Simulation summary

compound, space group, system, theory, remark, result, measured
LiLuOF2, P21/c, "gap: HSE06, wavelength: 589, thickness: 500", "r²SCAN with independent particles and HSE06's gap, where absorption reaches 1 per μm", "by direct transitions alone, 0.39 eV above the indirect gap", photon energy at α = 1 × 10⁴ cm⁻¹ 6.92 eV, -
celestine (strontium sulphate), -, -, r²SCAN, -, cell volume per atom 12.8 Å³ per atom, volume = 12.79 Å³/atom (diffraction)
tetragonal B2O3 (boric oxide), No. 122, -, PBE, -, cell volume per atom 22.3 Å³ per atom, B2O3 (P3121): volume = 9.05 Å³/atom (diffraction)
ScBeGa, P63/mmc, -, r²SCAN, -, ρ_calc 4.42 g/cm3; decomposition energy ΔEd (compound minus competing phases) 21 meV atom⁻¹; cohesive energy 4.03 eV atom⁻¹; density of states at the Fermi energy 0.52 per eV per atom, -
SrAlSn, P63/mmc, -, r²SCAN, -, G-modulus 31 GPa; elastic modulus 75 GPa, -
TaBO, P-3m1, -, r²SCAN+rVV10, -, cell volume per atom 10.6 Å³ per atom, -
trigonal Nb2Sc2Li3C3, No. 164, -, r²SCAN, -, bulk modulus K 53 GPa, -
tetragonal MnCuRb2O4, No. 82, -, PBE, -, ρ_calc 4.37 g/cm3; cohesive energy 4.09 eV atom⁻¹, -
orthorhombic LuLiSiSe4, No. 31, -, r²SCAN+rVV10, -, net magnetization 0.00 μB per atom, -
trigonal AlNi2NaO6, No. 162, -, r²SCAN+rVV10, -, net magnetization 0.00 μB per atom, -
orthorhombic Ni2K3F8, No. 51, -, r²SCAN+U, -, formation energy per atom -2.59 eV atom⁻¹, -
Ca2FeCoB2, P-4m2, -, r²SCAN+rVV10, the magnetic order is undecided, net magnetization 0.00 μB per atom, -
tetragonal ordered Hf0.5Ti0.5N, No. 141, -, r²SCAN, -, ρ_calc 9.91 g/cm3; decomposition energy ΔEd (compound minus competing phases) 39 meV atom⁻¹; cohesive energy 7.05 eV atom⁻¹; density of states at the Fermi energy 0.38 per eV per atom, -
cubic Sn4Ni4VTi3, No. 215, -, r²SCAN, -, net magnetization 0.08 μB per atom, -
trigonal In2Pd3Tm, No. 164, -, PBE, -, formation energy per atom -0.73 eV atom⁻¹, -
triclinic MoCrO4, No. 1, -, r²SCAN+U, -, cell volume per atom 10.6 Å³ per atom, -
Fe2CrTcO6, P1, -, r²SCAN+U, -, net magnetization 0.50 μB per atom, -
Na2CaMgF6, R3, -, r²SCAN0, -, formation energy per atom -3.65 eV atom⁻¹, -
MnOF, Pmn21, -, r²SCAN+rVV10, -, formation energy per atom -2.41 eV atom⁻¹, -
rhombohedral GaIr3YGd, No. 160, -, PBE, -, cell volume per atom 18.3 Å³ per atom, -
monoclinic PdSmKO3, No. 12, -, the free ion's multiplets, -, effective paramagnetic moment μ_eff of the isolated f-electron ion at room temperature 1.6 μB, -
trigonal Mg2SrN2, No. 164, -, r²SCAN+rVV10, -, net magnetization 0.00 μB per atom, -
MnSi2O5, C2/c, -, r²SCAN+U, -, cell volume per atom 9.7 Å³ per atom, -
monoclinic Mo2IBr6, No. 8, -, r²SCAN, -, ρ_calc 4.13 g/cm3; decomposition energy ΔEd (compound minus competing phases) 17 meV atom⁻¹; cohesive energy 2.97 eV atom⁻¹, -